Computed values

Formula; Symmetry; Case; Theory; Remark; Result; lab value
Ba2Hg3Ga; Pmm2; -; HISS; without LO-TO splitting; highest phonon wavenumber at q = 0 (without LO–TO splitting) 139 1/cm; -
Ni₄PtZr; No. 216; 7.5 GPa; MACE-MPA-0 (machine-learned potential); -; atomic volume 12.8 Å^3/atom; -
InCdVBr6; P312; on the lattice of InMnVBr6; HSE06; -; magnetic moment 0.23 Bohr magnetons per atom; -
MoWGe₄; No. 12; -; LDA; doubtful: it includes the strain energy of another functional's geometry; ΔEf -0.13 eV per atom; -
Zn₃Mg₃Se₅Te; No. 156; -; r2SCAN; -; harmonic average of the effective mass of holes over crystal directions 0.357 mₑ; -
6H-SiC; -; (0001) in-plane biaxial strain of +1.6%; GFN1-xTB (tight binding); -; atomic volume 11.6 Å^3/atom; unstrained SiC (6-layer polytype, P63mc): volume 10.36 Å³/atom (diffraction)
A15 AuTa₃; -; uniaxial strain ε = +1% along [001]; r2SCAN; -; "ρ 17.27 g/cm^3; avg. NN distance rNN 2.681 Å; minimum first-shell distance around Au 2.908 Å; d_max from Au to its first coordination shell 2.933 Å; average transverse strain -0.218 %"; -
Hg2STe; P-4m2; +3% biaxial strain in the (001) plane, other dimensions held; SOGGA11-X; -; computed band gap 1.27 eV; -
B₂PAs; No. 122; -; PBEsol+D3; -; atomic volume 12.4 Å^3/atom; -
AlSc₃N; No. 65; -; PBEsol; -; ΔEf -1.09 eV per atom; -
RbAgTe; P-6m2; -; HSE06; -; "computed direct band gap 1.308 eV; harmonic average of the effective mass of holes over crystal directions 0.276 mₑ"; -
AlCu; No. 59; -; PBEsol; -; atomic volume 13.2 Å^3/atom; AlCu (C2/m): volume 14.03 Å³/atom (diffraction)
Cu₄SSeTe₂; No. 156; -; PBEsol+D3(BJ); -; N(E) within ~0.2 eV of EF 0.743 states/eV per atom; -
LaScPt2Zn; I-4m2; -1.5% biaxial strain in the (001) plane; r2SCAN; -; atomic volume 20.6 Å^3/atom; -
Al₃In₃Ag₂; No. 155; -; r2SCAN; doubtful; N(E) within ~0.2 eV of EF 0.354 states/eV per atom; -
VZrHfN₃; No. 156; -; r2SCAN; "not the ground state; doubtful"; atomic volume 10.8 Å^3/atom; -
ThSe₂Cl₂; No. 12; (001) in-plane biaxial strain of -1.5%; r2SCAN+D3(BJ); -; "d_max from Cl to its first coordination shell 2.813 Å; out-of-plane strain ε⊥ for the (001) orientation 1.157 %"; -
Nb₂Ta₂AsSb₃; No. 25; -; PET-OMat-S (machine-learned potential); without LO-TO splitting; highest phonon wavenumber at q = 0 (without LO–TO splitting) 242 1/cm; -
Nb₂TaZrN₄; No. 99; -; r2SCAN+SOC; -; ΔEf -1.29 eV per atom; -
W₃V; No. 139; -; r2SCAN; -; atomic volume 15.2 Å^3/atom; -
Hf5Cd; P4/mmm; -1% uniaxial strain along [100]; AM05; -; computed band gap 0.00 eV; -
InNb₄C₂Te; No. 187; -; r2SCAN; -; ΔEf -0.49 eV per atom; -
InCu₄Mn; No. 216; uniaxial strain ε = +2% along [110]; r2SCAN; -; lowest zone-centre optic mode frequency (negative when imaginary) 84.05 1/cm; -
Ru₂GaV; No. 123; -; HSE06; -; Debye temperature from elastic constants 521.2 K; -
chalcopyrite SnZnN₂; -; -; PET-MAD-S 1.6 (machine-learned potential); -; ΔEf -0.13 eV per atom; -
La2Rh; R-3m; -; HSE06; -; "N(E) within ~0.2 eV of EF 0.895 states/eV per atom; average band velocity magnitude at EF 3.779 10⁵ m/s"; -
Cu₂SrO₂; No. 141; uniaxial strain ε = +1.6% along [110]; PBEsol; without LO-TO splitting; highest phonon wavenumber at q = 0 (without LO–TO splitting) 609 1/cm; -
HP3-SiS₂; -; -; HSE12s; -; atomic volume 22.3 Å^3/atom; volume 21.34 Å³/atom (diffraction)
GaMgP; No. 129; -; SevenNet-l3i5 (machine-learned potential); -; ΔEf -0.35 eV per atom; -
Zn₃Hg₂Se₅; No. 160; -; PBEsol; -; ΔEf -0.46 eV per atom; -
Bi₂Ni₂LaMg; No. 164; -; MS0; -; atomic volume 21.0 Å^3/atom; -
In₄HgP₄Se; No. 160; -; vdW-DF-C09; -; computed direct band gap 0.260 eV; -